Simulation summary

V<sub>3</sub>W<sub>5</sub>(110) surface (P4/mmm), thickness t = 10.9 Å by r2SCAN meta-GGA → vacuum work function 4.9 eV
Mo2Al (P-3m1) by DFT (PBEsol) (remark: without LO-TO splitting) → top zone-centre optical mode 308 cm-1
GaIn<sub>3</sub>Pd<sub>8</sub>Sc<sub>2</sub>Zn<sub>2</sub> (Immm) by r2SCAN meta-GGA → cell volume per atom 16 Å^3/atom
CuMgScZn (F-43m), neutral Mg-on-Cu antisite defect (Mg<sub>Cu</sub>), 32-site supercell by SOGGA → density of states within about 0.4 eV of the Fermi energy 0.483 states/eV per atom
BiGaO<sub>3</sub>(010) surface (Pmc2<sub>1</sub>), thickness t = 11.8 Å by HISS (remark: doubtful: it includes the strain energy of another functional's geometry) → E<sub>surf</sub> 1.1 J/m2
AgBi<sub>2</sub>Ni(10-10) surface (P-3m1), thickness t = 11.1 Å by r2SCAN+rVV10 → vacuum work function 4.2 eV
monoclinic Br6KRb5 (No. 8) by DFT-LDA → cell volume per atom 36 Å^3/atom
Ir<sub>2</sub>LiNaSn<sub>2</sub>Ti<sub>2</sub> (P-4m2) by HSE06 hybrid DFT → ρ 9.756 g/cm3, mean nearest-neighbour (NN) spacing 2.731 angstrom, average distance from Li to its 8 nearest neighbors 2.723 angstrom, average distance from Na to its 8 nearest neighbors 2.765 angstrom
O<sub>3</sub>ScY (R3), La at the Sc position (La<sub>Sc</sub>) (site 2 of 2), 1 of 8 replaced by WC → theoretical widest DOS gap near the Fermi level E<sub>F</sub> 4.271 eV, theoretical HOMO-LUMO energy gap ΔE<sub>HL</sub> 4.271 eV; vs measured: O3ScY (amorphous): band gap = 6.0 eV (film)
GaMo<sub>6</sub>Si (Pm-3), In at the Si position (In<sub>Si</sub>), 1 of 4 replaced by DFT (PBEsol) → substitutional energy 2.1 eV
Hf<sub>3</sub>PtS<sub>8</sub>, neutral S vacancy (V<sub>S</sub>) (site 1 of 4) in a sheet, 36-site supercell by vdW-DF2 → EA 5.7 eV
Ca<sub>3</sub>Zn<sub>4</sub>(010) surface (Immm), thickness t = 4.4 Å by DFT (PBEsol) → density of states within about 0.2 eV of the Fermi energy 0.724 states/eV per atom
Ag<sub>3</sub>Li<sub>3</sub>Zn (Amm2) by r2SCAN meta-GGA → average distance from Zn to its 14 nearest neighbors 2.884 angstrom
O<sub>7</sub>Si<sub>2</sub>V<sub>2</sub> (Fd-3m) by RS-DDH → theoretical widest DOS gap near the Fermi level E<sub>F</sub> 3.256 eV, theoretical HOMO-LUMO energy gap ΔE<sub>HL</sub> 3.256 eV, highest spin moment of any atom 1.683 Bohr magnetons
Bi2FeAlO6 (R-3) by HSE06 hybrid DFT (remark: not the ground state) → theoretical widest DOS gap near the Fermi level E<sub>F</sub> 2.765 eV, theoretical HOMO-LUMO energy gap ΔE<sub>HL</sub> 2.765 eV, highest spin moment of any atom 4.187 Bohr magnetons
CdGeHgP<sub>4</sub>Si (I-4) by r2SCAN meta-GGA → directional harmonic mean hole mass ⟨1/m<sub>h</sub>*⟩⁻¹ 0.248 m₀, isotropic shear modulus μ (Hill approximation) 42.23 GPa, VRH Young's modulus 107.6 GPa, single-crystal elastic constant C11 120.8 GPa, single-crystal elastic constant C12 57.50 GPa, single-crystal elastic constant C13 62.39 GPa
Mo3WO12 (Cm) by r2SCAN+rVV10 → energy of mixing ΔE<sub>mix</sub> (reference states: MoO<sub>3</sub> and WO<sub>3</sub>, both in space group P21/m) 2.228 meV/atom
NiSbSn (Pmn2<sub>1</sub>) by HSE06 hybrid DFT → theoretical bandgap energy 0.0 eV
Br<sub>4</sub>Cs<sub>3</sub>F<sub>4</sub>Rb (Amm2) by DFT-LDA (remark: doubtful: it includes the strain energy of another functional's geometry) → energy of mixing ΔE<sub>mix</sub> (reference states: RbBrF and CsBrF, both in space group I4/mmm) 5.899 meV/atom
MnS2O6F2 (P-3), sheet, 2 layers by HISS → EA 1.4 eV
CN<sub>3</sub>Ti<sub>6</sub>V<sub>2</sub> (Cm), P at the N position (P<sub>N</sub>) (site 2 of 3), 11.1% P doping by DFT-LDA → density of states within about 0.4 eV of the Fermi energy 0.673 states/eV per atom
As<sub>2</sub>Ga<sub>3</sub>P (C222<sub>1</sub>) by HSE06 hybrid DFT → theoretical widest DOS gap near the Fermi level E<sub>F</sub> 1.824 eV, theoretical HOMO-LUMO energy gap ΔE<sub>HL</sub> 1.824 eV
ilmenite-type GeO<sub>3</sub>Zn (R-3) by HSE06 hybrid DFT → cell volume per atom 10 Å^3/atom
Co<sub>2</sub>LaZn<sub>5</sub> (Immm) by SevenNet-l3i5 (machine-learned potential) → cell volume per atom 17 Å^3/atom
Cu<sub>2</sub>I<sub>4</sub>Zn(101) surface (I-42m), thickness t = 21.3 Å by sX-LDA → theoretical lowest direct band-gap energy E<sub>dir</sub> 3.303 eV; vs measured: Cu2I4Zn (I-42m): band gap = 3.1 eV (film, optical absorption)
Al<sub>2</sub>Au<sub>2</sub>U(110) surface (Cmme), thickness t = 4.3 Å by r2SCAN meta-GGA (remark: not the ground state) → net spin moment 0.7 μB per atom
Al<sub>7</sub>Ni (Fm-3m) by DFT (PBEsol) → density of states within about 0.4 eV of the Fermi energy 0.433 states/eV per atom
FeCo7Ni2 (P3m1) by DFT (PBEsol) → density of states within about 0.4 eV of the Fermi energy 1.039 states/eV per atom, spin polarization P close to the Fermi level -43.42 %, highest spin moment of any atom 2.272 Bohr magnetons
kesterite Cu<sub>2</sub>Se<sub>4</sub>SnZn, Ga at the Sn position (Ga<sub>Sn</sub>), 1 of 4 replaced by SevenNet-l3i5+D3(BJ) (machine-learned potential) → substitutional energy -0.4 eV
Ag<sub>5</sub>MgSc<sub>4</sub> (P4/mmm) by DFT-LDA → density of states within about 0.2 eV of the Fermi energy 0.843 states/eV per atom
N<sub>8</sub>Nb<sub>3</sub>TaZn<sub>2</sub> (R-3m) by DFT (PBEsol) → isotropic shear modulus μ (Hill approximation) 115.2 GPa, VRH Young's modulus 293.5 GPa, highest Γ-point phonon frequency of the simulation cell 726.6 cm-1, VRH Poisson's ratio 0.274, longitudinal sound velocity v<sub>l</sub> (polycrystalline) 7.209 km s⁻¹, transverse elastic wave velocity in the polycrystal 4.025 km s⁻¹
Mo<sub>3</sub>Se<sub>6</sub>Te<sub>2</sub>Ti (Imm2), As at the Se position (As<sub>Se</sub>) (next to 3 Mo), 1 of 12 replaced by rVV10 → density of states within about 0.4 eV of the Fermi energy 0.634 states/eV per atom